compound & symmetry & case & method & remark & result & experiment \\
\hline
(11-20) ScInO3 surface & P3m1, trigonal & film 6.7 angstroms in thickness & MACE-MPA-0+D3(BJ) (machine-learned potential) & - & surface energy γ 1.7 J m-2 & - \\
HfO2 & P42/nmc & (100) surface, 7.2 Å film & PBE & - & average nearest-neighbour interatomic distance 2.021 Å; geometric slab thickness excluding atomic radii 5.674 Å; minimum interatomic distance 2.007 Å & - \\
Ge2SiC & P-4m2 & Al substituting for Ge, 1 in 16 & LDA & doubtful: it includes the strain energy of another functional's geometry & energy of substitution -0.5 eV & - \\
MoW2N3 & P-6m2, hexagonal & neutral vacancy on the N sublattice (VN) (next to 6 W), 24-atom supercell, elemental reference states & PBE & doubtful: it includes the strain energy of another functional's geometry & E_f 0.3 eV & - \\
Si4C3Ge & P-43m, cubic & C-site P (PC), site fraction 1/12 & PBE & - & density of states within about 0.4 eV of the Fermi energy 0.053 states/eV per atom & - \\
2H-SiC & P63mc & P substituting for C, 1 in 24 & r²SCAN & - & lattice constant a 3.097 Å; length of lattice vector c 5.095 Å; avg. dopant–NN distance (4 neighbors) 2.158 Å; relative variation of the volume per atom 2.401 % & - \\
(001) B20 CrSi surface & - & film 4.5 angstroms in thickness & PBEsol & doubtful & average nearest-neighbour interatomic distance 2.239 Å; geometric slab thickness excluding atomic radii 2.730 Å; minimum interatomic distance 2.146 Å & - \\
ordered Mg0.125Zn0.875O & P3m1, trigonal & neutral vacancy on the Zn sublattice (VZn) (site 5 of 7), simulation box of 48 atoms & r²SCAN & doubtful: the moment doesn't fit the electron count, so bands are partly filled on this k-mesh & net magnetic moment of the simulation cell (spin only) 1.607 Bohr magnetons; largest atomic spin magnetic moment 0.318 Bohr magnetons & - \\
WMoSSe3 & P3m1 & neutral W vacancy, 24-atom cell & LDA & doubtful: the moment doesn't fit the electron count, so bands are partly filled on this k-mesh & net magnetic moment of the simulation cell (spin only) 0.688 Bohr magnetons; largest atomic spin magnetic moment 0.072 Bohr magnetons & - \\
GaCuO2 & - & O-site F (FO) (site 3 of 4) in a sheet, doped with 6.25% fluorine & PBEsol & - & out-of-plane distance between the outermost atoms 8.998 Å; average distance from the impurity site to its closest neighbour 1.835 Å; per-atom area change ΔA/A0 -0.410 % & - \\
marcasite-type RuSb2 & - & neutral vacancy on the Sb sublattice (VSb), 24-atom host supercell, Sb-rich regime & r²SCAN & - & E_f 3.3 eV & - \\
(110) MgAgAs-type SnAuSc surface & - & film 11.3 angstroms in thickness & r²SCAN & - & calculated bandgap energy 0.0 eV & - \\
Lu2Pd2In & - & (100) film, about 8 Å thick (on the ordered crystal's own axes), with Sc for the outermost Lu & PBEsol & doubtful & density of states within about 0.2 eV of the Fermi energy 0.718 states/eV per atom & - \\
GaAlLu2B8 & Amm2, orthorhombic & neutral antisite Ga on the B sublattice (GaB) (site 2 of 5), 24-atom supercell, elemental reference states & r²SCAN & - & E_f 3.9 eV & - \\
Nb2Ta3Si2C3 & Imm2, orthorhombic & - & optB88-vdW & - & ΔEf -0.2 eV/atom & - \\
HgZnCs4Cl8 & Pm, monoclinic & - & PET-OMat-S (machine-learned potential) & - & average volume per atom 39 Å3/atom & - \\
Pt3Hg & Pm-3m & (111) surface, 4.6 Å film & r2SCAN+rVV10 & - & workfunction 5.2 eV & - \\
ordered Si0.25Ge0.75O2 & C2, monoclinic & - & revPBE & doubtful: it includes the strain energy of another functional's geometry & enthalpy of mixing ΔH_mix from the P41212 end members SiO2 and GeO2 6.966 meV/atom & - \\
(10-10) wurtzite CdSe surface & - & film 7.5 angstroms in thickness & HSE06 & - & calculated lowest direct band-gap energy E_dir 2.231 eV & bulk CdSe (P63mc): band gap 1.8 eV (0 K) \\
Al2NP & R3m, rhombohedral & - & PBEsol & - & lattice constant a 3.452 Å; length of lattice vector c 17.46 Å; mass density 2.736 g/cm^3; average nearest-neighbour interatomic distance 2.031 Å; minimum interatomic distance 1.906 Å & - \\
(100) WVN2 surface & Imm2, orthorhombic & film 5.6 angstroms in thickness & PBEsol & - & surface energy γ 3.0 J m-2 & - \\
PtCu2 & P-3m1 & (11-20) surface, 5.4 Å film & PBE & - & workfunction 4.7 eV & - \\
mohite (SnCu2S3) & - & - & PBEsol & - & ΔEf -0.4 eV/atom & formation enthalpy -263.8 kJ/mol (powder, measured enthalpy of 2CuS + SnS reaction) \\
Mo3WS4Se4 & R3m & Sb substituting for Se (next to 3 Mo), 1 in 8 & GFN1-xTB (tight binding) & - & calculated maximum gap around the Fermi energy 0.903 eV; calculated electronic gap between occupied and empty levels 0.000 eV & - \\
(11-20) Be2CaAs2 surface & P-3m1, trigonal & film 5.8 angstroms in thickness & PBEsol & - & surface energy γ 0.8 J m-2 & - \\
Nb2LiNaO6 & R3, rhombohedral & neutral antisite Li on the Nb sublattice (LiNb) (site 2 of 2), simulation box of 40 atoms & PBE & - & average displacement of first-nearest-neighbor atoms away from the defect site 0.278 Å; displacement d_max of the most displaced host atom 0.426 Å & - \\
Zn2PI & P3m1 & - & PBEsol & - & ΔEf -0.3 eV/atom & - \\
InGaPAs & Pmn21 & (100) surface, 4.1 Å film & LDA & doubtful: it includes the strain energy of another functional's geometry & surface energy γ 0.6 J m-2 & - \\
LaNiSnH2 & P63/mmc & - & r²SCAN & - & average volume per atom 15 Å3/atom & - \\
(11-20) AuScSi surface & P-6m2, hexagonal & film 6.3 angstroms in thickness & PBEsol & - & surface energy γ 1.6 J m-2 & - \\
(100) D023-Ga3Zr surface & - & film 4.0 angstroms in thickness & PET-OMat-S (machine-learned potential) & - & surface energy γ 1.2 J m-2 & - \\
MoSeTe & Pmn2_1, orthorhombic & - & LDA & - & density of states within about 0.4 eV of the Fermi energy 0.355 states/eV per atom & - \\